DFT results

With PET-OMAD-S+D3(BJ) (machine-learned potential), we obtain for wurtzite gallium nitride (P63mc) (+0.8% biaxial strain in the (10-10) plane) a cell volume per atom of 11.3 Å3/atom. Measurements on unstrained GaN (P63mc) find a volume of 11.52 Å³/atom (diffraction). With MACE-MPA-0 (machine-learned potential), we obtain for Hf2SiGe (Pmmm) a cell volume per atom of 18.5 Å3/atom. With PBE, we obtain for MgZn2O3 (Cmc21) (Cmc21 order with 44% unlike pairs) a cell volume per atom of 12.3 Å3/atom. With rigid-ion Morse (force field), we obtain for Ca2TiSnO6 (Pmm2) (at 4 GPa) (remark: doubtful) a cell volume per atom of 11.9 Å3/atom. With revPBE, we obtain for Ag (Fm-3m) a cell volume per atom of 18.4 Å3/atom. Measurements on it find a volume of 17.05 Å³/atom (293 K, diffraction). Calculations on CuAu-I AlInAs2 (-1.2% biaxial strain in the (001) plane) with MACE-MPA-0 (machine-learned potential) yield a cell volume per atom of 26.1 Å3/atom. Calculations on SnSi3 (Pmma) (+3% uniaxial strain along [010]) with PBE yield a cell volume per atom of 24.0 Å3/atom. Calculations on ZrSi5N8 (Pm) (-0.8% biaxial strain in the (100) plane) with GFN1-xTB (tight binding) yield a cell volume per atom of 11.9 Å3/atom.